Q: What does r2SCAN give for K6Si2O7 in P21/c (at 4 GPa)?
A: The average volume per atom is 15.8 Å³/atom.
When K6Si2O7 (P21/c) at ambient pressure is measured, the volume is 17.05 Å³/atom (diffraction).

Task: estimate the PBEsol result for the copper chromium oxide CuCrO2 in C2/m, No. 12.
Answer: average volume per atom 10.5 Å³/atom
Experimentally, CuCrO2 (R-3m) has a volume of 10.91 Å³/atom (diffraction).

Q: What does MACE-MPA-0 (machine-learned potential) give for the rhodium iridium oxide RhIr3O8 in Cmmm, No. 65 (biaxial ε∥ = +1%, (001) plane)?
A: The average volume per atom is 11.2 Å³/atom.

Task: estimate the AM05 result for rorisite (CaFCl) in P4/nmm, No. 129.
Answer: average volume per atom 17.1 Å³/atom
Measurements on it find a volume of 17.23 Å³/atom (diffraction).